Pd (Fm-3m), neutral H interstitial, 27-atom cell; PBE; largest atomic shift in the host crystal: 0.020 angstrom
CuAgAs₂S₂ (100) (Pmn2₁), 3.9 Å film; PET-OMat-S (machine-learned potential); surface formation energy: 0.2 J m⁻²
SC16 GaAs (Pa-3); revTPSS; calculated E_LUMO − E_HOMO: 0.000 eV
ordered Zr₀.₅Ti₀.₅GeSi (110) (F222), 8.8 Å film; PET-OMat-S (machine-learned potential); surface formation energy: 1.7 J m⁻²
Cu₂Co (110) (Fm-3m), 3.9 Å film; PBE; average DOS within approximately ±0.2 eV of the Fermi level: 1.280 states/eV per atom; spin polarization ratio near the Fermi energy: -70.34 %; max. atomic spin moment ms: 1.715 μB
AgLuSe₂ (001) (P2₁2₁2₁), 6.7 Å film; r²SCAN; ionisation energy: 6.5 eV
ordered Sn₀.₅Si₀.₅O₂ (Cmmm); LDA; average volume per atom: 10 Å³/atom
CdSb (001) (Pbca), 8.7 Å film; PBE; ionisation energy: 4.5 eV
WMo (Cmmm); PBEsol; average DOS within approximately ±0.2 eV of the Fermi level: 0.526 states/eV per atom; average vF: 7.993 10⁵ m/s
BiNaF₄ (11-20) (R-3m), 4.0 Å film; PBE (remark: doubtful: it includes the strain energy of another functional's geometry); surface formation energy: 0.2 J m⁻²
ordered AlP₀.₅As₀.₂₅Sb₀.₂₅ (R3m); PBE; unit-cell edge length a: 4.057 angstrom; cell length c: 39.88 angstrom
Pt₃S₂Se₄ (C2/m); PBE+D3(BJ); unit-cell edge length a: 19.25 angstrom; b-axis length: 3.709 angstrom; cell length c: 4.790 angstrom; mass density: 9.375 g/cm^3; ⟨dNN⟩: 2.462 angstrom; β (conventional cell): 90.08 degrees
HfZrS4 (P21/m), Sb substituting for Zr, 1 in 4; r²SCAN; calculated largest Eg near the Fermi energy: 0.892 eV; calculated E_LUMO − E_HOMO: 0.000 eV
AlGa₂P₂As (P3m1), Ga-site Pb (Pb(Ga)) (next to 1 As and 3 P), 1 in 8; LDA; unit-cell edge length a: 3.916 angstrom; cell length c: 9.628 angstrom; ⟨dNN⟩ (dopant site, 4-fold coordination): 2.657 angstrom; relative change in mean atomic volume: 3.550 %
1T-TaS2 (P-3m1), sheet, 1 layer; PBE+D3(BJ); workfunction: 5.1 eV [experiment: TaS2 (P-3m1): work function 5.2 eV]
AlN (11-20), 6.3 Å film; PBE; electron affinity (EA): 3.1 eV [experiment: AlN (wurtzite, P63mc): electron affinity 1.9 eV (298 K)]